Simulation summary

| Compound | Symmetry | System | expt. | Method | Calculated smallest valence-to-conduction band gap at the same k-point [eV] |
|---|---|---|---|---|---|
| cubic perovskite PbCsI3 | - | - | - | revPBE | 1.627 |
| wurtzite MgO | P63mc | on the lattice of ZnO | unstrained MgO (Fm-3m): band gap = 7.8 eV | HSE06 | 5.309 |
| orthorhombic tridymite (SiO2) | C2221, No. 20 | (001) in-plane biaxial strain of +2% | unstrained SiO2 (P42/mnm): optical gap = 8.75 eV (single crystal, 290 K, optical absorption threshold) | HSE06 | 7.216 |
| ordered Sn0.125Si0.375Ge0.5 | Amm2, No. 38 | (001) in-plane biaxial strain of -1.2% | - | TASK | 0.726 |
| GeZrO4 | Cmmm | - | - | GW (G0W0@PBE) | 2.986 |
| 4H-SiC | - | (0001) in-plane biaxial strain of -1.6% | unstrained SiC (cubic, F-43m): smallest direct gap = 6.0 eV (300 K) | PBE | 3.277 |
| half-Heusler ZrPtGe | F-43m | on the lattice of TiPtGe | - | B3LYP | 3.077 |
| tetragonal ZrO2 | - | -0.75% uniaxial strain parallel to [110] | ZrO2 (tetragonal, P42/nmc): smallest direct gap = 5.87 eV (film, nanostructure, 5 nm layers in Al2O3 nanolaminate, Al2O3 absorption subtracted, optical transmission and reflection) | HSE06@PBE | 6.175 |